Calculations on VIrSi (space group F-43m, cubic) with HSE06 hybrid DFT yield a volume of 15 Å³ per atom.
Calculations on ordered Ag2AuTa0.5Nb0.5S4 (space group P-4m2, tetragonal) with r2SCAN meta-GGA yield a volume of 27 Å³ per atom.
With HISS+SOC, we obtain for Be3ZnSeTe3 (space group Pm, monoclinic) (+2% biaxial strain in the (100) plane) a calculated lowest direct bandgap of 2.321 eV, a strain energy Es of 7.808 meV/atom and an average in-plane stress (σxx + σyy)/2 (tensile > 0) of 2.696 GPa.
Calculations on Hf2PtSe2S2Te2 (space group Cm) with rVV10 yield a volume of 25 Å³ per atom.
Calculations on AuCuIn2O4 (space group P-6m2, hexagonal) (at 4 GPa) with AM05 (remark: doubtful: the gap is so narrow that the bands may be crossed or inverted) yield a calculated Eg of 0.1 eV.
Calculations on ordered MgSe0.4Te0.6 (space group R3m, rhombohedral) with r2SCAN meta-GGA yield a frequency of the lowest Γ-point optical mode (negative values denote imaginary frequencies) of 28.66 cm^-1.
With HSE06 hybrid DFT, we obtain for strontium oxide (space group P4/nmm, tetragonal) a calculated Eg of 5.0 eV. When SrO (Fm-3m) is measured, the band gap is 5.8 eV.
Calculations on Tl2ZrCl4IBr (space group Cm, monoclinic) with WC (remark: doubtful: it includes the strain energy of another functional's geometry) yield an E_form of -1.4 eV per atom.
With r2SCAN meta-GGA, we obtain for BaSrSeSO8 (space group P3m1) (-1% biaxial strain in the (10-10) plane) a strain energy Es of 0.619 meV/atom and an average in-plane stress (σxx + σyy)/2 (tensile > 0) of -0.613 GPa.
Calculations on Cd3Zn3S2Te4 (space group Cm, monoclinic) (+0.5% biaxial strain in the (001) plane) with PET-OMAD-S (machine-learned potential) yield a volume of 28 Å³ per atom.
With PET-OMAD-S (machine-learned potential), we obtain for Ga2Al2P3Bi (space group P3m1, trigonal) a frequency of the lowest Γ-point optical mode (negative values denote imaginary frequencies) of 36.94 cm^-1.
With GGA-PBEsol, we obtain for NbAs (space group P4/nmm) (on the lattice of HfAs) a mean NN distance of 2.720 Å and a mean distance between the niobium site and the 6 closest atoms of 2.754 Å.
Calculations on InAl4PAs4 (space group R3m) (+1.5% uniaxial strain along [0001]) with HISS yield a calculated Eg of 1.7 eV.
Calculations on LaZn3Al (space group I4mm, tetragonal) with r2SCAN+SOC yield an electronic DOS in a window of about ±0.2 eV centered on the Fermi energy of 0.399 states/eV per atom.
Calculations on IST (space group Immm, orthorhombic) with PET-OMat-S (machine-learned potential) yield a volume of 30 Å³ per atom.
Calculations on LaFCl2 (space group C2/c, monoclinic) with HSE06 hybrid DFT yield a calculated Eg of 6.5 eV.
With HSE06 hybrid DFT, we obtain for K2MoOF5 (space group I4mm, tetragonal) a magnetic moment of 0.1 Bohr magnetons per atom.
With HSE06 hybrid DFT, we obtain for Ta3NbW2C3 (space group P3m1, trigonal) an E_form of -0.5 eV per atom.
With PET-OMAD-S (machine-learned potential), we obtain for In2AlBi3 (space group Cm) an E_form of 0.1 eV per atom.
Calculations on GaAl2N2P (space group Cm) (+1.2% biaxial strain in the (100) plane) with r2SCAN meta-GGA yield a lattice constant a of 11.09 Å, a b-axis lattice constant of 3.399 Å, a cell length c of 4.792 Å, a crystallographic density Dx of 3.705 g cm⁻³, a mean NN distance of 1.988 Å and a minimum first-shell distance around Ga of 2.001 Å.
With GGA-PBEsol, we obtain for CrNi5 (space group P4/mmm, tetragonal) a transverse wave speed cT in a polycrystalline solid of 3.450 km/s and a Debye temperature ΘD from the average sound velocity of 525.0 K.
Calculations on ordered Cs0.5Rb0.5GaO2 (space group I-4, tetragonal) with MGGAC yield an effective mass of electrons of 0.38 mₑ.
With GGA-PBEsol, we obtain for Pb3ZnS3Te (space group Pm, monoclinic) (remark: without LO-TO splitting) a highest optical phonon frequency at Γ of 266 cm^-1.
Calculations on SrNbNO2 (space group I4cm) (-0.5% uniaxial strain along [110]) with SevenNet-l3i5+D3(BJ) (machine-learned potential) yield a volume of 13 Å³ per atom.
Calculations on D03 Fe3Ga (at 4 GPa) with r2SCAN meta-GGA yield a volume of 12 Å³ per atom. As measured, Fe3Ga (Pm-3m) at ambient pressure has a volume of 12.45 Å³/atom (diffraction).
Calculations on ordered SrTe0.8Se0.2 (space group C2/m, monoclinic) with GGA-PBEsol yield an E_form of -1.8 eV per atom.
Calculations on K3In2Br5 (space group I4/mmm, tetragonal) (+3.38% shear strain between [110] and [001]) with GGA-PBEsol yield a strain energy Es of 0.453 meV/atom and a shear stress of 0.125 GPa.
With GGA-PBEsol, we obtain for NaNbS3 (space group Amm2, orthorhombic) a crystallographic density Dx of 3.196 g cm⁻³, a mean NN distance of 2.415 Å, a lattice constant a of 4.563 Å, a b-axis lattice constant of 6.923 Å, a cell length c of 6.976 Å and a mean distance between the sodium site and the 11 closest atoms of 3.344 Å.
Calculations on Zn6Se5O (space group P31m) with PET-MAD-S 1.6+D3(BJ) (machine-learned potential) yield a K0 of 73 GPa.
With PET-OMAD-S (machine-learned potential), we obtain for TiTaAl2 (space group Cmmm, orthorhombic) a K0 of 131 GPa.
Calculations on TaVO5 (space group P-1, triclinic) with HSE06 hybrid DFT yield a crystallographic density Dx of 6.642 g cm⁻³, a mean NN distance of 1.776 Å, a lattice constant a of 4.786 Å, a b-axis lattice constant of 5.427 Å, a cell length c of 6.532 Å and a mean nearest-neighbour (NN) distance of tantalum for a coordination number of 6 of 2.004 Å.
With GGA-PBEsol, we obtain for Ba3BPO3 (space group P63/mmc, hexagonal) an ε∞ (isotropic average) of 5.250 and a polarization-averaged long-wavelength refractive index of 2.291.